Computed values

Ti₂Fe₃ (space group I4/mmm) / r²SCAN / λ_dip (reflectance): 480 nm / reflectance at the local minimum of the reflection spectrum: 50 %
C24H20N2O10Pb2 (space group P-1) / r2SCAN+rVV10 / ∂Eg/∂p: -40.2 meV/GPa / calculated band gap volume deformation potential: 0.66 eV / calculated dE_g^dir/d ln V: 0.33 eV / bulk modulus −V(∂P/∂V): 16.4 GPa
Ti₅Rh₆Pd (space group Immm) / r²SCAN / λ_dip (reflectance): 580 nm / reflectance at the local minimum of the reflection spectrum: 52 %
Ba₂Pt₉Ga₁₆ (space group Immm) / r²SCAN / Ba 5d projected DOS at the Fermi level (states/eV per Ba atom): 0.44 / Pt 5d projected DOS at the Fermi level (states/eV per Pt atom): 0.22 / Ga 4s projected DOS at the Fermi level (states/eV per Ga atom): 0.053 / Ga 4p projected DOS at the Fermi level (states/eV per Ga atom): 0.33
LaAg₂F₆ (space group C2/m) / r²SCAN / ΔEf: -2.60 eV per atom
La₃Pd₂Sn₂ (space group Pbcm) / r²SCAN / cell volume per atom: 26.6 Å3/atom
CaLa₅In₆ (space group Cmmm) / r²SCAN / worst-axis ρ0λ: 34.7 ×10⁻¹⁶ Ω m²
Li₂HgMnBr₆ (space group R3) / r2SCAN+U+rVV10 / electron density-of-states effective mass: 0.48 m₀ / effective conduction band density of states (300 K): 8.4e+18 per cm³ / ΔE to next CB (same spin): 0.43 eV / hole mass: 2.4 m₀ / hole DOS mass mdh: 3.2 m₀ / valence-band effective DOS at 300 K: 1.4e+20 per cm³
K₃AuSe₂ (space group R3̄c) / r2SCAN+rVV10 / cell volume per atom: 34.0 Å3/atom; vs measured: volume = 34.49 Å³/atom (diffraction)
Ra₃In₂UO₉ (space group P3̄m1) / r²SCAN / ΔEf: -2.78 eV per atom
Zr₃RhPt₂ZnAl₂ (space group Amm2) / r²SCAN / ΔEf: -0.99 eV per atom
Ca2B2O5 (space group P21/c) / r²SCAN / energy offset between the first and second valence bands: 0.00 eV
Zr₃Cr₈Al (space group P1) / r²SCAN / Vzz(Al): -0.91 ×10²¹ V/m² / EFG asymmetry (Al): 0.35 / Al quadrupolar coupling magnitude: 3.21 MHz / highest zero-field quadrupole resonance frequency of the Al nuclei: 0.942 MHz
Li₆GeBr₈ (space group Fm3̄m) / r²SCAN / minimum Li–Br interatomic distance: 2.77 Å / minimum Ge–Br interatomic distance: 2.79 Å
Ra₂CdWO₆ (space group Fm3̄m) / r²SCAN / minimum W–O interatomic distance: 1.93 Å / minimum Cd–O interatomic distance: 2.30 Å / minimum Ra–O interatomic distance: 3.00 Å
Ti7In3 (space group C2/m) / r²SCAN / elastic tensor component C46: -0.8 GPa
Ti₂CoNi (space group P4/mmm) / r²SCAN / volume-normalized absorption cross section of a small nanosphere in water (400–700 nm): 10 μm²/μm³ / volume-normalized absorption cross section of a small nanosphere in water (700–1350 nm): 7.0 μm²/μm³
CrPd₅As (space group P4/mmm) / r²SCAN / Vzz(Cr): -0.58 ×10²¹ V/m² / EFG asymmetry (Cr): 0.00 / Cr quadrupolar coupling magnitude: 2.12 MHz / highest zero-field quadrupole resonance frequency of the Cr nuclei: 1.06 MHz / Vzz(As): 1.75 ×10²¹ V/m² / EFG asymmetry (As): 0.00
ScGaO₃ (space group P6₃/mmc) / r²SCAN / me* in the ab plane: 0.40 m₀ / me*[001]: 0.43 m₀
MnPd₆In₅ (space group Cmmm) / r²SCAN / minimum Pd–In interatomic distance: 2.76 Å / minimum Mn–Pd interatomic distance: 2.78 Å
BaPt₄Sn₂ (space group I4/mcm) / r²SCAN / reflectivity at 450 nm: 42 % / reflectivity at 550 nm: 45 % / reflectivity at 633 nm: 45 % / reflectivity at 650 nm: 46 %
Ca₈SbAs₅ (space group I4̄) / r2SCAN+rVV10 / plasma energy ħω_p: 1.90 eV / r.m.s. Fermi speed: 2.20 ×10⁵ m/s / ρ·λ: 34.6 ×10⁻¹⁶ Ω m² / ωp,min: 1.87 eV / max. plasma freq.: 1.92 eV / ρ0λ along the best axis: 33.8 ×10⁻¹⁶ Ω m²
BaMg3Zn (space group P63/mmc) / r²SCAN / reflectivity at 450 nm: 62 % / reflectivity at 550 nm: 60 % / reflectivity at 633 nm: 60 % / reflectivity at 650 nm: 60 %
sodium nitrite (space group Imm2) / r²SCAN / Vzz(Na): -0.49 ×10²¹ V/m² / EFG asymmetry (Na): 0.01 / Na quadrupolar coupling magnitude: 1.24 MHz / highest zero-field quadrupole resonance frequency of the Na nuclei: 0.620 MHz / Vzz(N): -12.2 ×10²¹ V/m² / EFG asymmetry (N): 0.36